MoFeCuMg (space group P4mm) by PET-OMat-S (machine-learned potential) => volume per atom 14 A^3/atom
Sb₂InP₃ (space group P6̄m2) by PET-MAD-S 1.6 (machine-learned potential) => volume per atom 26 A^3/atom
KFe₂As₂ (space group I4/mmm) by DFT-PBE => volume per atom 20 A^3/atom
CoPtNi2Si4 (space group P21/m) by GFN1-xTB (tight binding) (remark: doubtful: it relaxed to a cell whose proportions differ from the given one's by over 8%) => volume per atom 14 A^3/atom
Co₄Ag₅Sn₃ (space group P3m1) by MACE-MPA-0 (machine-learned potential) => volume per atom 16 A^3/atom
InBN2 (space group P3m1) by DFT-PBEsol => volume per atom 10 A^3/atom
BaSrTi2O6 (space group R3m) by WC => volume per atom 12 A^3/atom
SbTe₂I (space group Pmma) by PET-MAD-S 1.6 (machine-learned potential) => volume per atom 38 A^3/atom
rock salt lithium bromide by PET-OMat-S+D3(BJ) (machine-learned potential) => volume per atom 19 A^3/atom [measured: volume = 20.81 Å³/atom (diffraction)]
HfSnSi₂O₈ (space group I4̄m2) by DFT-PBEsol => volume per atom 11 A^3/atom
ordered In₀.₅Al₀.₅P₀.₇₅As₀.₂₅ (space group Amm2) by MACE-MPA-0 (machine-learned potential) => volume per atom 24 A^3/atom
Si3Ge (space group P-4m2) by CHGNet 0.3.0 (machine-learned potential) => volume per atom 21 A^3/atom
PtNiGa₂ (space group P4/mmm) by MACE-MPA-0 (machine-learned potential) (remark: doubtful: it relaxed to a cell whose proportions differ from the given one's by over 8%) => volume per atom 14 A^3/atom
Te₅Se (space group C2) by MACE-MPA-0+D3(BJ) (machine-learned potential) (remark: doubtful) => volume per atom 29 A^3/atom
ZnVF₅ (space group C2/c) by LDA+U => volume per atom 12 A^3/atom
Ta₂Nb₂Mo₂C₃ (space group C2/m) by PET-MAD-S 1.6 (machine-learned potential) => volume per atom 13 A^3/atom